{"compound": "CdI2-type zirconium(IV) selenide", "method": "HSE06 hybrid DFT", "calculated E_gap [eV]": 1.05, "experimental value": "band gap 1.18 eV"}
{"compound": "corundum-type Mg4Nb2O9", "method": "HSE06, of the electrons alone, at long wavelengths", "refraction index": 1.906, "double refraction": 0.020}
{"compound": "KSr3SnSb", "space_group": "Pmc21", "system": "gap: G0W0, wavelength: 1064, thickness: 500", "method": "r2SCAN+rVV10 with independent particles and G0W0's gap, where absorption reaches 1 per μm", "absorption onset (α = 1 μm⁻¹) [eV]": 0.73}
{"compound": "tetragonal YTiGe", "space_group": "P4/nmm", "method": "r2SCAN meta-GGA", "net magnetic moment μ [Bohr magnetons per atom]": 0.16}
{"compound": "rhombohedral CaPbTi2O6", "space_group": "R3", "method": "r2SCAN+rVV10", "E_form [eV per atom]": -3.03}
{"compound": "tetragonal Y2PdTe2", "space_group": "P-4m2", "method": "r2SCAN+rVV10", "E_form [eV per atom]": -1.25}
{"compound": "layered trirutile LiNbMoO6", "method": "an independent-particle absorption spectrum (r2SCAN, shifted to HSE06's gap)", "birefringence at 589 nm": 0.105, "index of refraction n for 589 nm light": 2.42, "calculated optical absorption edge minus bandgap [eV]": 0.60}
{"compound": "trigonal Li2Mg4O5", "space_group": "P-3m1", "method": "the Bethe-Salpeter equation (on r2SCAN's bands)", "BSE binding energy of the lowest singlet exciton [eV]": 0.598, "energy of the first bright exciton relative to the lowest singlet exciton [meV]": 0.000, "total oscillator strength density of the lowest-lying bright exciton [per nm³]": 3.14, "first bright exciton's oscillator strength in its most strongly absorbed polarisation [per nm³]": 9.4, "ΔE_ST [meV]": 129.5}